First-principles data

When C24H10F24N10Rh2 (P-1) is measured, the volume is 12.58 Å³/atom (100 K, diffraction). Within rVV10, C24H10F24N10Rh2 (P-1) is found to have a volume per atom of 12.0 Å³ per atom.
Al3 Cr1 (I4/mmm) was studied in HSE06 (remark: not the ground state), where its net magnetic moment μ equals 0.70 μ_B/atom.
In experiments on unstrained Cu1 Mn1 O2 (C2/m), the volume is 11.38 Å³/atom (diffraction). Cu1 Mn1 O2 (P-1) (uniaxially strained by -2% along [100]) was studied in HSE06, where its volume per atom equals 11.5 Å³ per atom.
Ag1 Ta2 (Fmmm) was studied in r2SCAN, where its formation enthalpy equals 0.15 eV per atom.
Co1 Pt5 (C2/m) (pressurized to 16 GPa) was studied in r2SCAN, where its volume per atom equals 14.0 Å³ per atom.
Within r2SCAN, LaAuGa2Al4 (P4/mmm) (remark: without LO-TO splitting) is found to have a highest phonon wavenumber at q = 0 (without LO–TO splitting) of 347 cm-1.
C5 N4 (R3c) (+3% (11-20) biaxial strain) was studied in mTASK, where its computed minimum direct energy gap equals 7.483 eV.
Within SOGGA11, Ge2 Ni2 Y1 (P4/nmm) is found to have a formation enthalpy of -0.83 eV per atom.
Within r2SCAN, Ba1 O8 Pb5 Zr1 (Immm) is found to have a volume per atom of 18.5 Å³ per atom.
Within r2SCAN, Cr2 Pd9 Zr1 (P4/mmm) is found to have a density of states within about 0.4 eV of the Fermi energy of 0.875 states/eV per atom, a DOS spin polarization near E_F of 39.86 % and a max. atomic spin moment m_s of 3.454 μB.
Within HSE06, C1 Hf4 N1 (I4_1md) is found to have a computed VBM–CBM gap of 0.00 eV.
V3Mn2ReCo3Pt3 (P-1) (-1.5% biaxial strain in the (100) plane) was studied in PBEsol+DMFT, where its maximum long-time d-shell magnetic moment in the paramagnetic phase equals 1.688 μB, its largest instantaneous d-shell magnetic moment equals 2.547 μB and its m*/m_band equals 2.582.
Pt2 Sn1 Y1 (P6_3/mmc) (uniaxially strained by -3% along [1-100]) was studied in LDA, where its density of states within about 0.2 eV of the Fermi energy equals 0.439 states/eV per atom.
Within PBEsol, BaMn2As2O (P4/mmm) (spins 120° spiral) is found to have a computed VBM–CBM gap of 0.00 eV.
Within DD-r2SCANH, bismuth vanadate (Cmcm) is found to have a median optical excitation energy of 7.862 eV.
Cl5 K3 Mn1 (I4/mcm) was studied in PBEsol (remark: doubtful), where its direction-averaged hole mass m_h (harmonic mean) equals 3.398 m_0.